First-principles data

With HSE, we obtain for Fe5Si3 in P63/mcm (remark: doubtful) a total magnetic moment per cell of 42.36 μ_B. Calculations on Co substituting for Mn (site 2 of 2) in CaMn2SnO6 in R3 (1 in 8) with BEEF-vdW (remark: doubtful: it includes the strain energy of another functional's geometry) yield a substitution energy E_sub of 1.87 eV. Calculations on the (10-10) hexagonal Sc3Rh2In3 surface in P-62m, hexagonal (19.2 Å film) with r²SCAN yield a mean distance to the closest neighbouring atom of 2.759 Å, a geometric slab thickness excluding atomic radii of 17.87 Å and a separation of the closest pair of atoms of 2.546 Å. Calculations on tetragonal Ba2Ag6As5 in I4/mmm, tetragonal with r2SCAN+SOC yield a N(E) within ~0.4 eV of E_F of 0.212 states/eV per atom. Calculations on the (11-20) trigonal SrMgAu2Ge2 surface in P-3m1, trigonal (4.4 Å film) with r²SCAN yield a work function Φ of 4.03 eV. Calculations on the (010) surface of Sn2Se3 in Pnma (8.0 Å film) with r²SCAN (remark: doubtful: the cells may differ in a second way, such as a distortion that only some of them made, so their differences needn't come from the stated change) yield an electron affinity of 3.86 eV. Calculations on a Co_Ti center in rhombohedral BaTiO3 (1 in 9) with HSE yield a computed E_gap (HOMO-LUMO) of 1.999 eV, a total magnetic moment per cell of 5 μ_B and a largest on-site spin moment of 3.236 μ_B. With GFN1-xTB (tight binding), we obtain for a Pd_Pt center in 1T-PtS2 (5.56% Pd) (remark: doubtful: it relaxed to a cell whose proportions differ from the given one's by over 8%) a computed E_gap (HOMO-LUMO) of 0.000 eV. Calculations on quadruple perovskite LuFe4Cu3O12 with AM05 yield a N(E) within ~0.4 eV of E_F of 0.581 states/eV per atom and a largest on-site spin moment of 2.493 μ_B. Calculations on a V_Ge[0] center in monoclinic GeSi3C3Sn in Pm, monoclinic (32-atom cell) with MS-PBEl yield a N(E) within ~0.4 eV of E_F of 0.089 states/eV per atom. Calculations on the (110) cubic TiNb2Mo surface in F-43m, cubic (6.8 Å film) with GGA-PBEsol yield a N(E) within ~0.2 eV of E_F of 1.385 states/eV per atom. Calculations on a V_As[0] center in rhombohedral YZnAsO in R-3m, rhombohedral (32-atom cell) with HSE (remark: doubtful) yield a total magnetic moment per cell of 0.500 μ_B and a largest on-site spin moment of 0.049 μ_B. Calculations on the (110) cubic ZrAu2Ga surface in Fm-3m, cubic (4.6 Å film) with r²SCAN yield a work function Φ of 4.30 eV. Calculations on a Ni_Au center (14-fold site) in monoclinic Au8Cu4Bi in C2/m, monoclinic (1 in 16) with r²SCAN yield a N(E) within ~0.4 eV of E_F of 0.370 states/eV per atom. Calculations on a F_i[0] center in rhombohedral MgVF6 in R-3, rhombohedral (32-atom cell) with GGA-PBEsol yield a N(E) within ~0.4 eV of E_F of 0.458 states/eV per atom, a spin polarisation in the vicinity of the Fermi level of 93.62 %, a total magnetic moment per cell of 3 μ_B and a largest on-site spin moment of 0.726 μ_B. Calculations on a N_i[0] center in trigonal TaTi2C2Si in P-3m1, trigonal (48-atom cell) with r²SCAN yield a N(E) within ~0.4 eV of E_F of 0.266 states/eV per atom. With r²SCAN, we obtain for AuCuF6 in P21/c a softest optical mode frequency at q = 0 (negative if unstable) of 62.26 1/cm. Calculations on hexagonal MoAs in P-6m2, hexagonal with PET-MAD-S 1.6 (machine-learned potential) yield a cell volume per atom of 16.2 Å^3/atom. With PBEsol+DMFT, we obtain for tetragonal PdPt2CoNi in P4mm, tetragonal a maximum long-time d-shell magnetic moment in the paramagnetic phase of 1.324 μ_B, a max. instantaneous d moment of 1.834 μ_B and a mass enhancement m*/m of 2.238. Calculations on a Lu_Ti center in 1T-TiS2 in P-3m1, trigonal (1 in 9) with HSE06+D3(BJ) (remark: doubtful: it includes the strain energy of another functional's geometry) yield a substitution energy E_sub of 0.17 eV. Calculations on a V_Al[0] center in cubic Sr3AlO in Pm-3m, cubic (40-atom cell) with GGA-PBEsol yield a N(E) within ~0.4 eV of E_F of 0.588 states/eV per atom. Calculations on trigonal BaSr3Zn3F14 in P31m, trigonal with GGA-PBEsol yield a formation energy per atom of -3.22 eV per atom. With HISS, we obtain for a thin (100)-oriented layer of RuCuAl4 (about 12 Å thick, with Ga for the outermost Al) a computed electronic band gap of 0.00 eV. With r2SCAN+rVV10, we obtain for the (10-10) trigonal Rh7Co2 surface in P-31m, trigonal (7.9 Å film) (remark: not the ground state) an E_surf of 2.73 J/m². With r²SCAN, we obtain for a Mo_Nb center (site 1 of 3) in trigonal Nb3V2C2N3 in P3m1, trigonal (1 in 12) a unit-cell parameter a of 2.910 Å, a lattice constant c of 13.86 Å, an average distance from the dopant site to its 6 nearest neighbors of 2.198 Å and a volume change per atom of -0.541 %. Calculations on an I_Se center (site 4 of 4) in triclinic InGa2TeSe2 in P1, triclinic (1 in 12) with r2SCAN+D3(BJ)-ATM yield a computed maximum gap around the Fermi energy of 0.898 eV and a computed E_gap (HOMO-LUMO) of 0.000 eV. With HSE, we obtain for the (110) tetragonal WPt5Zn4 surface in P4/mmm, tetragonal (3.9 Å film) (remark: doubtful: it includes the strain energy of another functional's geometry) an E_surf of 1.95 J/m². Calculations on a Sb_Te center (10-fold site) in orthorhombic La2STe2 in Cmc21, orthorhombic (1 in 12) with r²SCAN yield a substitution energy E_sub of 2.05 eV. Calculations on the (010) monoclinic Pt3S2Se2Te2 surface in Cm, monoclinic (3.8 Å film) with GGA-PBEsol yield an E_surf of 0.51 J/m². With r²SCAN, we obtain for a Cr_Pb center (6-fold site) in tetragonal Pb3O4 (1 in 12) (remark: doubtful) a substitution energy E_sub of -2.89 eV. In experiments on bulk SrCu2SiS4 (P3121), the band gap is 3.04 eV (powder, 295 K, diffuse reflectance). With r²SCAN, we obtain for the (100) tetragonal SrCu2SiS4 surface in I-42m, tetragonal (6.1 Å film) a computed electronic band gap of 1.70 eV. Calculations on an Ag_Sc[0] center in tetragonal ScAg2Zn in P4mm, tetragonal (32-atom cell, from the pure elements) with HSE (remark: doubtful: it includes the strain energy of another functional's geometry) yield a ΔE_f of 0.61 eV.